DFT results

When In6NP3Sb2 (P3m1) is calculated with PBE, the volume is 27.7 Å3/atom.

We ran LDA on KSc3VP4 (P-43m) (+1.2% biaxial strain in the (001) plane) and found that its volume is 26.0 Å3/atom.

When MoNb7N8 (P2/m) is calculated with WC, the volume is 10.6 Å3/atom.

We ran PET-OMat-S (machine-learned potential) on InGa2Al2As5 (R3m) and found that its volume is 24.8 Å3/atom.

In experiments on TiO2 (P42/mnm), the volume is 10.41 Å³/atom (diffraction). We ran PBE on TiO2 (P42nm) and found that its volume is 10.7 Å3/atom.

When ZrWO5 (Pm) (+1% biaxial strain in the (001) plane) is calculated with PET-MAD-S 1.6 (machine-learned potential), the volume is 13.8 Å3/atom.

When CdZnS2 (P-4m2) is calculated with PBEsol+D3(BJ), the volume is 21.1 Å3/atom.

We ran MACE-MPA-0 (machine-learned potential) on SrSnCO (P3m1) and found that its volume is 19.3 Å3/atom.

Experimentally, Ir (Fm-3m) has a volume of 14.15 Å³/atom (diffraction). We ran PBE on fcc Ir (Fm-3m) and found that its volume is 14.5 Å3/atom.

We ran rev-vdW-DF2 on CdSiAsCl (P3m1) (at a pressure of 6 GPa) and found that its volume is 22.6 Å3/atom.

We ran LDA on Sn2AlTaO6 (P4/mmm) and found that its volume is 11.7 Å3/atom.

Measurements on ScAlO3 (Pnma) at ambient pressure find a volume of 9.30 Å³/atom (293 K, diffraction). When ScAlO3 (I4/mcm) (at 16 GPa) is calculated with PET-OMAD-S (machine-learned potential), the volume is 8.7 Å3/atom.